Computed values

When an atomically thin sheet of epsilon-molybdenum trioxide (N = 2 layers) is calculated with HSEsol, the calculated energy gap is 3.18 eV. Measurements on bulk MoO3 (orthorhombic alpha-MoO3, Pnma) find a band gap of 3.2 eV.

When a Bi-for-Mg substitution in MgCdZn2S4 (Amm2) (1 out of 4) is calculated with DFT-PBEsol (remark: doubtful: the moment doesn't fit the electron count, so bands are partly filled on this k-mesh), the calculated widest gap in the density of states around E_F is 1.358 eV and the calculated E_LUMO − E_HOMO is 0.000 eV.

We ran DFT-PBE on La4N3H3 (P2/m) (remark: doubtful) and found that its directional harmonic mean hole mass ⟨1/m_h*⟩⁻¹ is 1.253 m_0.

We ran DFT (LDA) on Hg3Zn5S8 (Pm) and found that its atomic volume is 20.8 Å³ per atom.

We ran DFT-r2SCAN on alpha-quartz germanium dioxide and found that its calculated energy gap is 3.68 eV. Measurements on it find a band gap of 6.6 eV (hexagonal, quartz type).

When a neutral O vacancy (next to 2 Hf) in HZO (P-4m2) (cell size N_atoms = 24) is calculated with DFT-PBE, the largest displacement magnitude among host-lattice atoms is 0.085 Å.

When InAlPSb (Pmm2) is calculated with DFT-r2SCAN, the largest normal-mode wavenumber at the simulation cell's Brillouin-zone center is 398.3 cm⁻¹.

When ZrRuSi2(010) surface (Pmc21) (7.1-Å-thick slab) is calculated with DFT-r2SCAN, the work function Φ is 2.93 eV.

When an As-for-S substitution (site 3 of 4) in Sn2S2SeTe (P3m1) (1 out of 12) is calculated with PBE+D3(BJ), the density of states within about 0.4 eV of the Fermi energy is 0.265 states/eV per atom.

We ran DFT-PBE on the (001) surface of TiGeSi (C2/c) (10.9 Å film) and found that its work function Φ is 3.92 eV.

We ran DFT-PBEsol on Fe5PtNi4(110) surface (P4/mmm) (5.4-Å-thick slab) and found that its net spin moment is 1.75 Bohr magnetons per atom.

We ran PBE+D3(BJ) on a neutral Ga vacancy (site 1 of 4) in InGa2N3 (P3m1) (supercell size: 36 atoms, reference: pure elements) (remark: doubtful: it includes the strain energy of another functional's geometry) and found that its E_form is 7.34 eV.

When GaAlInB5N8 (Pm) is calculated with DFT-PBEsol, the Debye temperature (elastic) is 801.2 K.

We ran WC on RuAl2(110) surface (I4/mmm) (4.4-Å-thick slab) and found that its calculated energy gap is 0.00 eV. In the lab, bulk RuAl2 (Fddd) shows a band gap of 0.3 eV (polycrystal, 95% dense, Arrhenius fit of resistivity above 500 K).

When MoW2O9 (Cmmm) is calculated with MACE-MPA-0 (machine-learned potential) (remark: doubtful: the cell and its end members may not have kept one structure), the mixing enthalpy with respect to P6/mmm WO3 and P6/mmm MoO3 is -1.746 meV per atom.

We ran PET-OMat-S (machine-learned potential) on Nb3CN2 (Immm) and found that its wavenumber of the lowest-lying optical phonon at the Brillouin zone centre (negative if imaginary) is 127.8 cm⁻¹.